crystal & space group & functional & remark & E$_{form}$ [eV atom⁻¹] & measured \\
\hline
WNiCoCu & F-43m & MACE-MPA-0 (machine-learned potential) & - & 0.12 & - \\
Ta$_2$Ru$_5$ & R-3m & GAM & doubtful: it includes the strain energy of another functional's geometry & 0.13 & - \\
Co$_{2}$NbRu$_{4}$W & Pmm2 & SevenNet-0 (machine-learned potential) & - & -0.06 & - \\
RuIrO$_4$ & Pmn2$_1$ & SCAN & doubtful: it includes the strain energy of another functional's geometry & -1.11 & - \\
Hf$_2$ZrNi$_4$P$_4$ & I-42m & PBEsol & - & -0.94 & - \\
W6TeS3 & Amm2 & rVV10 & - & 0.06 & - \\
CoPd$_2$PtGe$_8$ & C2 & PET-OMat-S (machine-learned potential) & - & -0.21 & - \\
Ru4PdGa5 & P4/mmm & r2SCAN+SOC & - & -0.41 & - \\
BeZn2Te3 & Cmc21 & PBEsol & - & -0.37 & - \\
SrSnS$_2$ & Pmc2$_1$ & AM05 & - & -1.24 & - \\
IrGe & Pnma & PET-MAD-S 1.6 (machine-learned potential) & - & -0.33 & formation enthalpy = -66.21 kJ/mol, or -0.3431 eV/atom (direct synthesis calorimetry) \\
Nb$_2$VSiGe$_5$ & C2 & LDA & doubtful: it includes the strain energy of another functional's geometry & -0.39 & - \\
CaTiCl$_5$ & C2/c & HSE06 & doubtful: it includes the strain energy of another functional's geometry & -2.12 & - \\
MoGe2 & Pnma & MACE-MPA-0 (machine-learned potential) & - & -0.13 & - \\
InGeP & R3m & OFR2 & - & 0.06 & - \\
MoInO$_2$ & R-3m & r²SCAN & - & -1.41 & - \\
MnFeCo$_3$Ni$_3$ & Cccm & PBEsol & - & -0.01 & - \\
LiCoC$_2$O$_6$ & R-3 & r²SCAN & - & -1.59 & - \\
titanium diselenide (TiSe$_2$) & P6$_3$/mmc & RPA@r2SCAN & - & -1.08 & - \\
Na$_2$YBiO$_4$ & P2/m & MACE-MPA-0 (machine-learned potential) & - & -2.19 & - \\
RuCo$_2$NiGe$_2$ & P3m1 & LDA & - & -0.16 & - \\
Sc5AsTe4 & Immm & LDA & doubtful: it includes the strain energy of another functional's geometry & -1.24 & - \\
In5AlN4Sb2 & P3m1 & r²SCAN & - & -0.15 & - \\
Li$_5$CuO$_2$Te & P4/mmm & PBEsol & - & -1.32 & - \\